## La$_3$ScO (Pm$\bar{3}$m)
PET-OMAD-S (machine-learned potential) results
incompressibility: 54 GPa

## LiRh (P$\bar{6}$m2)
r²SCAN+rVV10 results
calculated bandgap: 0.00 eV
experiment: band gap 0 eV (a metal, no gap)

## AgAlSe$_2$ (P3m1), uniaxially strained by +1.5% along [1$\bar{1}$00], zero transverse strain
HSE results
calculated minimum vertical band gap: 1.966 eV
strain energy per atom: 1.540 meV per atom
uniaxial stress (tension positive): 1.443 GPa
experiment: unstrained AgAlSe2 (chalcopyrite, I-42d): band gap 2.55 eV

## B$_2$NP (Pmn2$_1$)
MACE-MPA-0 (machine-learned potential) results
V/N: 9.0 Å3/atom

## Cd$_2$HfSnO$_6$ (R3)
GGA-PBEsol results
incompressibility: 177 GPa

## BaSrSnGe (Amm2)
HSE results
DOS within ~0.2 eV of E$_F$: 0.256 states/eV per atom
average v$_F$: 4.527 10⁵ m/s
polycrystalline shear modulus in the Voigt-Reuss-Hill approximation: 22.96 GPa
modulus of elasticity (Hill average): 56.17 GPa
Poisson's ratio from the Hill-averaged bulk and shear moduli: 0.223
polycrystalline longitudinal sound velocity: 3.577 km/s

## MgHgZn2Se4 (P-4m2), -3% biaxial strain in the (001) plane
PBEsol+D3(BJ) results
calculated minimum vertical band gap: 0.751 eV

## Ca$_6$PtAg (Amm2), under uniaxial strain of +2.25% in the [010] direction
r²SCAN results
cell length a: 9.500 Å
cell length b: 4.262 Å
c-axis length: 12.86 Å
theoretical density: 3.466 g/cm³
average nearest-neighbor distance: 3.074 Å
minimum distance from Ag to its nearest neighbors: 3.141 Å